* PtPb4 (P4/nbm, #125), at 1.5 GPa: DFT-PBE volume 28 Å³/atom; vs lab value: PtPb4 (P4/nbm) at ambient pressure: volume = 26.55 Å³/atom (diffraction)
* Se (P3_121, #152): PBE+D3(BJ) density 5.419 g/cm³, mean distance to the nearest neighbour 2.445 Å, lattice constant a 4.041 Å, lattice constant c 5.134 Å, shortest distance from Se to another atom 2.445 Å; vs lab value: density = 4.79 g/cm³ (metallic, 298 K), a = 4.36, c = 4.95 Å (gray, 298 K)
* In6AlPAs6 (Cm, #8): DFT-PBEsol energy of formation -0.2 eV/atom
* TiCrC (P3m1, #156): MACE-MPA-0 (machine-learned potential) energy of formation -0.4 eV/atom
* YCuTe2 (P3m1, #156), +2.4% biaxial strain in the (10-10) plane: DFT (LDA) energy relative to the unstrained cell 9.542 meV/atom, mean in-plane stress, positive in tension 2.352 GPa
* TaPd5 (F-43m, #216), on the lattice of HfPd5: DFT (LDA) density of states within about 0.2 eV of the Fermi level 0.536 states/eV per atom
* W3MoSe6Te2 (P3m1), -0.75% biaxial strain in the (0001) plane: PBE+D3(BJ) calculated smallest direct gap 1.233 eV
* LiW2O6 (Fm-3m): DFT-PBE density of states within about 0.2 eV of the Fermi level 0.146 states/eV per atom
* Fe7PtPd6 (P4/mmm, #123): DFT-PBE calculated band gap 0.0 eV
* Li2CdSn (Fm-3m, #225): revPBE (remark: without LO-TO splitting) top optical phonon 285 cm-1
* WMo (Cmmm, #65), +0.8% uniaxial strain along [001]: EAM (force field) energy relative to the unstrained cell 1.148 meV/atom, uniaxial stress, positive in tension 2.905 GPa
* Na3GdBr6 (R3, #146): DFT-PBE largest spin moment on one atom 6.765 μB
* Lu2Ni2In (P4/mbm, #127): DFT (r2SCAN) volume 19 Å³/atom
* P3Se2S (P-3m1, #164): PET-MAD-S 1.6 (machine-learned potential) volume 18 Å³/atom
* GaAl2As2P (Cm, #8): HSE06@PBE calculated band gap 2.1 eV
* LiTi2Ni6O13 (R-3, #148): PBE+U energy of formation -1.7 eV/atom
* Sr2HfTiO6 (P4/mbm, #127): DFT-PBEsol (remark: doubtful) hole mass (harmonic mean over directions) 1.718 m_e
* BaPtSb (P-6m2, #187): RPBE density of states within about 0.2 eV of the Fermi level 0.642 states/eV per atom
* PtSn4 (Ccce): DFT (r2SCAN) volume 24 Å³/atom; vs lab value: volume = 23.39 Å³/atom (diffraction)
* LaYAl2O6 (P4/mmm, #123): PW91 (remark: doubtful: it includes the strain energy of another functional's geometry) energy of formation -3.3 eV/atom
* ScInO3 (R3c, #161): DFT-PBEsol lowest optical phonon at the zone centre (negative if imaginary) 139.2 cm⁻¹
* MnPdPt2 (P4mm, #99): DFT-PBE density of states within about 0.2 eV of the Fermi level 1.116 states/eV per atom, spin polarisation near the Fermi level 10.61 %, largest spin moment on one atom 3.814 μB
* Ga4Al4P7As (P3m1): DFT-PBEsol hole mass (harmonic mean over directions) 0.278 m_e
* beta-Si3N4, -1.5% biaxial strain in the (0001) plane: PET-MAD-S 1.6 (machine-learned potential) volume 10 Å³/atom; vs lab value: unstrained Si3N4 (P63/m): volume = 10.39 Å³/atom (150 K, diffraction)